* Li$_{3}$Ba$_{2}$NbN$_{4}$ (C2/c): r2SCAN shifted to the HSE06 gap long-wavelength refractive index 2.35, electronic contribution to the dielectric constant 5.50, refractive index at 589 nm 2.47, double refraction at long wavelengths 0.048, birefringence at a wavelength of 589 nm 0.058, Abbe number (ν$_{d}$) 14
* Rb2UO2Cl4 (C2/m): r2SCAN shifted to the HSE06 gap + spin-orbit coupling long-wavelength refractive index 1.72, electronic contribution to the dielectric constant 2.95, refractive index at 589 nm 1.75, double refraction at long wavelengths 0.029, birefringence at a wavelength of 589 nm 0.047, Abbe number (ν$_{d}$) 32
* AgBi2F8 (C2/m): r2SCAN shifted to the HSE06 gap long-wavelength refractive index 1.89, electronic contribution to the dielectric constant 3.58, refractive index at 589 nm 2.18, double refraction at long wavelengths 0.204, birefringence at a wavelength of 589 nm 0.512, absorption threshold for vertical transitions at α = 1 μm⁻¹ 2.21 eV
* C$_{17}$H$_{8}$F$_{3}$N$_{5}$ (P-1): r2SCAN+rVV10 shifted to the HSE06 gap long-wavelength refractive index 2.15, electronic contribution to the dielectric constant 4.63, double refraction at long wavelengths 0.987, birefringence at a wavelength of 589 nm 1.734, absorption threshold for vertical transitions at α = 1 μm⁻¹ 1.53 eV, computed absorption onset energy minus bandgap 0.00 eV
* Cs$_{3}$TlBr$_{4}$ (P2/c): r2SCAN shifted to the HSE06 gap + spin-orbit coupling long-wavelength refractive index 1.75, electronic contribution to the dielectric constant 3.05, refractive index at 589 nm 1.79, double refraction at long wavelengths 0.007, birefringence at a wavelength of 589 nm 0.009, Abbe number (ν$_{d}$) 23
* Cd2Cl3F (C2/m): r2SCAN+rVV10 shifted to the HSE06 gap long-wavelength refractive index 1.74, electronic contribution to the dielectric constant 3.02, refractive index at 589 nm 1.77, double refraction at long wavelengths 0.028, birefringence at a wavelength of 589 nm 0.030, Abbe number (ν$_{d}$) 40
* NaBaB$_{5}$O$_{9}$ (P2$_{1}$/c): r2SCAN shifted to the HSE06 gap long-wavelength refractive index 1.58, electronic contribution to the dielectric constant 2.51, refractive index at 589 nm 1.60, double refraction at long wavelengths 0.037, birefringence at a wavelength of 589 nm 0.038, Abbe number (ν$_{d}$) 76
* LiBr$_{7}$ (P-1): r2SCAN+rVV10 shifted to the HSE06 gap long-wavelength refractive index 2.47, electronic contribution to the dielectric constant 6.08, refractive index at 589 nm 2.88, double refraction at long wavelengths 1.291, birefringence at a wavelength of 589 nm 1.852, absorption threshold for vertical transitions at α = 1 μm⁻¹ 2.55 eV
* GaFeF5 (C2/m): r2SCAN+U shifted to the HSE06 gap long-wavelength refractive index 1.48, electronic contribution to the dielectric constant 2.20, refractive index at 589 nm 1.49, double refraction at long wavelengths 0.011, birefringence at a wavelength of 589 nm 0.011, Abbe number (ν$_{d}$) 72
* TlInGeF$_{6}$ (P3m1): r2SCAN shifted to the HSE06 gap long-wavelength refractive index 1.75, electronic contribution to the dielectric constant 3.08, refractive index at 589 nm 1.80, double refraction at long wavelengths 0.023, birefringence at a wavelength of 589 nm 0.025, Abbe number (ν$_{d}$) 26
* K$_{5}$U$_{2}$O$_{4}$F$_{9}$ (C2/c): r2SCAN shifted to the HSE06 gap + spin-orbit coupling long-wavelength refractive index 1.55, electronic contribution to the dielectric constant 2.41, refractive index at 589 nm 1.57, double refraction at long wavelengths 0.106, birefringence at a wavelength of 589 nm 0.108, Abbe number (ν$_{d}$) 55 [expt.: K5U2O4F9 (phase not stated): refractive index = 1.491 (at 589 nm, middle principal value)]
* AcTiTaO6 (C2): r2SCAN shifted to the HSE06 gap long-wavelength refractive index 2.04, electronic contribution to the dielectric constant 4.18, refractive index at 589 nm 2.09, double refraction at long wavelengths 0.078, birefringence at a wavelength of 589 nm 0.085, Abbe number (ν$_{d}$) 34
* NaAl$_{5}$Ti$_{2}$O$_{12}$ (Pbam): r2SCAN shifted to the HSE06 gap long-wavelength refractive index 1.86, electronic contribution to the dielectric constant 3.47, refractive index at 589 nm 1.90, double refraction at long wavelengths 0.074, birefringence at a wavelength of 589 nm 0.084, Abbe number (ν$_{d}$) 34
* RbIrCl$_{6}$ (R-3m): r2SCAN+rVV10 shifted to the HSE06 gap long-wavelength refractive index 2.59, electronic contribution to the dielectric constant 6.69, refractive index at 589 nm 2.01, double refraction at long wavelengths 0.205, birefringence at a wavelength of 589 nm 0.482, absorption threshold for vertical transitions at α = 1 μm⁻¹ 1.24 eV
* Cs$_{3}$Cd$_{2}$Br$_{5}$Cl$_{2}$ (I4/mmm): r2SCAN+rVV10 shifted to the HSE06 gap long-wavelength refractive index 1.82, electronic contribution to the dielectric constant 3.30, refractive index at 589 nm 1.87, double refraction at long wavelengths 0.011, birefringence at a wavelength of 589 nm 0.015, Abbe number (ν$_{d}$) 20
* germanium oxide (C2): r2SCAN shifted to the HSE06 gap long-wavelength refractive index 1.59, electronic contribution to the dielectric constant 2.53, refractive index at 589 nm 1.61, double refraction at long wavelengths 0.025, birefringence at a wavelength of 589 nm 0.025, Abbe number (ν$_{d}$) 51 [expt.: GeO2 (P42/mnm): electronic permittivity = 4.1 (in the basal plane); GeO2 (amorphous): refractive index = 1.608 (at 589 nm, 293 K); GeO2 (hexagonal, P3121): size of the birefringence = 0.04]
* Li$_{3}$PtSc$_{3}$O$_{8}$ (R-3m): r2SCAN shifted to the HSE06 gap long-wavelength refractive index 2.02, electronic contribution to the dielectric constant 4.08, refractive index at 589 nm 2.06, double refraction at long wavelengths 0.161, birefringence at a wavelength of 589 nm 0.176, Abbe number (ν$_{d}$) 33
* RbNaLa$_{2}$Br$_{8}$ (P2/m): r2SCAN+rVV10 shifted to the HSE06 gap long-wavelength refractive index 1.77, electronic contribution to the dielectric constant 3.13, refractive index at 589 nm 1.81, double refraction at long wavelengths 0.084, birefringence at a wavelength of 589 nm 0.095, Abbe number (ν$_{d}$) 28
* Cs$_{2}$AgPtO$_{4}$ (Amm2): r2SCAN shifted to the HSE06 gap long-wavelength refractive index 2.04, electronic contribution to the dielectric constant 4.16, refractive index at 589 nm 3.46, double refraction at long wavelengths 0.691, birefringence at a wavelength of 589 nm 3.420, absorption threshold for vertical transitions at α = 1 μm⁻¹ 1.41 eV
* KMgInCl$_{6}$ (P-31c): r2SCAN+rVV10 shifted to the HSE06 gap long-wavelength refractive index 1.68, electronic contribution to the dielectric constant 2.82, refractive index at 589 nm 1.70, double refraction at long wavelengths 0.016, birefringence at a wavelength of 589 nm 0.018, Abbe number (ν$_{d}$) 41
* zinc gallium oxide spinel: r2SCAN shifted to the HSE06 gap long-wavelength refractive index 1.88, electronic contribution to the dielectric constant 3.53, refractive index at 589 nm 1.91, Abbe number (ν$_{d}$) 44, absorption threshold for vertical transitions at α = 1 μm⁻¹ 4.61 eV, computed absorption onset energy minus bandgap 0.21 eV [expt.: refractive index = 2.074 (spinel, single crystal, at 300 nm, ellipsometry), electronic permittivity = 3.78 (single crystal, infrared ellipsometry)]
* CsNaPuBr6 (P-31c): r2SCAN+rVV10 shifted to the HSE06 gap long-wavelength refractive index 1.74, electronic contribution to the dielectric constant 3.01, refractive index at 589 nm 1.81, double refraction at long wavelengths 0.039, birefringence at a wavelength of 589 nm 0.073, absorption threshold for vertical transitions at α = 1 μm⁻¹ 2.38 eV
* ZrP$_{2}$S$_{7}$ (Fddd): r2SCAN+rVV10 shifted to the HSE06 gap long-wavelength refractive index 2.42, electronic contribution to the dielectric constant 5.85, refractive index at 589 nm 2.58, double refraction at long wavelengths 0.185, birefringence at a wavelength of 589 nm 0.232, absorption threshold for vertical transitions at α = 1 μm⁻¹ 2.62 eV
* C12H13NO3 (P21): r2SCAN+rVV10 shifted to the HSE06 gap long-wavelength refractive index 1.72, electronic contribution to the dielectric constant 2.95, refractive index at 589 nm 1.75, double refraction at long wavelengths 0.236, birefringence at a wavelength of 589 nm 0.267, Abbe number (ν$_{d}$) 27